Calculated properties

According to BLYP, a neutral S vacancy defect (Vac$_\text{S}$) in B$_{2}$CS (space group R3m) (28-atom cell, μ$_{i}$ = μ$_{i}$(pure element)) (remark: doubtful: it includes the strain energy of another functional's geometry) has a formation enthalpy of 1.32 eV. According to PBE, a neutral O vacancy (3-fold site) in Bi2FeAlO6 (space group R3) (30-atom cell) has a largest displacement of a host atom of 0.699 Å. According to LDA, a 2D sheet of ordered W₀.₅Mo₀.₅AsI (space group Pm) (2 layers) has a DOS near E$_{F}$ (about ±0.2 eV) of 0.414 states/eV per atom. According to PBEsol, an alpha′-CoFe(110) slab (11.9 Å thick layer) has a work function of 4.96 eV. According to LDA, a neutral Ti vacancy defect (Vac$_\text{Ti}$) in TiMo (space group Cmmm) (supercell size: 32 atoms) has a largest displacement of a host atom of 0.118 Å. At the LDA+U level, BaSrCoMnO$_{5}$ (space group Pmmm) shows a DOS near E$_{F}$ (about ±0.4 eV) of 0.143 states/eV per atom, an electron spin polarization in an energy window around E$_{F}$ of 33.36 % and a highest spin magnetic moment among all atomic sites of 3.557 μ_B. At the HSE06@PBE level, Ga$_{3}$AlP$_{3}$As (space group Amm2) shows a calculated widest band gap in the vicinity of the Fermi level of 2.038 eV and a calculated HOMO-LUMO gap of 2.038 eV. According to MACE-MPA-0 (machine-learned potential), substitutional La on the Y site in YScCo₄B₄ (space group P4/mmm, tetragonal) (1 in 4) has a substitutional energy of 0.88 eV. According to PBE, wurtzite aluminium nitride has an atomic volume of 10.7 Å³ per atom. In experiments on it, the volume is 10.43 Å³/atom (diffraction). At the PBE level, the (001) surface of LiAlO2 (space group P41212) (4.7 Å film) shows an ionization potential (IP) of 6.07 eV. According to MACE-MPA-0 (machine-learned potential), an O-for-N substitution (O$_\text{N}$) (next to 4 Ge) in ordered Ge$_{2.5}$Si$_{0.5}$N$_{4}$ (space group R$\bar{3}$m) (1 in every 16 substituted) has a substitutional energy of -1.69 eV. According to SevenNet-0 (machine-learned potential), a H-for-O substitution (H$_\text{O}$) (next to 3 Mg and 3 Zn) in ordered Mg$_{0.75}$Zn$_{0.25}$O (space group R$\bar{3}$m) (1 in every 16 substituted) has a substitutional energy of 4.94 eV.